Calculated properties

[DFT-PBEsol] O3-type sodium thiochromite, -3% biaxial strain in the (0001) plane, other dimensions held: computed band gap = 0.56 eV
[DFT-PBEsol] tetragonal erbium orthoniobate in I-4m2, +3% biaxial strain in the (001) plane: lattice constant a = 4.113 Å, lattice constant c = 10.44 Å, density = 6.096 g/cm³, mean distance to the nearest neighbour = 2.020 Å, shortest distance from O to its first shell of neighbours = 1.938 Å, longest distance from O to its first shell of neighbours = 2.163 Å
[DFT (LDA)] orthorhombic Mg7 O8 Zn1 in Cmmm, -2.25% uniaxial strain along [100], other dimensions held: mean electron effective mass = 0.37 m_e
[Tersoff (force field)] trigonal Ge5 Si1 in P3m1, +0.75% biaxial strain in the (11-20) plane: lowest optical phonon at the zone centre (negative if imaginary) = 93.72 cm⁻¹
[DFT-r2SCAN] trigonal Ge2 Pd3 Pt2 Sn3 in P3m1, at 2 GPa: density of states within about 0.2 eV of the Fermi level = 0.443 states/eV per atom
[PET-OMat-S (machine-learned potential)] CsCl-type CoFe, at 7.5 GPa: volume = 10.7 Å³/atom; vs experiment: CoFe (Pm-3m) at ambient pressure: volume 11.66 Å³/atom (diffraction)
[DFT-PBE] tetragonal Ba1 Ca1 Hf2 O6 in P4/mmm, at 6 GPa: volume = 13.9 Å³/atom
[PBE+U] orthorhombic B4 Co7 Gd3 Mn4 in Cmmm: lattice constant a = 5.138 Å, lattice constant b = 8.764 Å, lattice constant c = 9.987 Å
[DFT-r2SCAN] tetragonal Cr1 Mg3 O5 in P4/nmm: largest spin moment on one atom = 1.880 μB
[PBEsol+D3(BJ)] InGaAlP3 in Cm: volume = 21.7 Å³/atom
[DFT-PBE] rhombohedral Co3 Pt1 Si4 in R3, -1% uniaxial strain along [0001]: mean transverse strain = 0.328 %
[DFT-PBEsol] FePt3 in P4/mmm: lattice constant a = 3.874 Å, lattice constant c = 3.826 Å, density = 18.54 g/cm³, mean distance to the nearest neighbour = 2.723 Å; vs experiment: FePt3 (isoferroplatinum, Pm-3m): density 18.41 g/cm³ (calculated from X-ray cell)
[DFT (LDA)] MgZn3O4 in Amm2, -2.4% uniaxial strain along [010]: computed band gap = 1.15 eV; vs experiment: MgZn3O4 (alloy, P63mc): band gap 3.83 eV (film, optical absorption)
[optB88-vdW] hexagonal C2 Si1 Zr1 in P63mc: mean electron effective mass = 0.50 m_e
[DFT-PBEsol] monoclinic Cd3 Se1 Te2 in Cm: volume = 32.1 Å³/atom
[DFT (LDA)] rhombohedral Li2 O6 Os1 Ta1 in R3, -2.4% biaxial strain in the (0001) plane: net magnetic moment = 0.17 μB/atom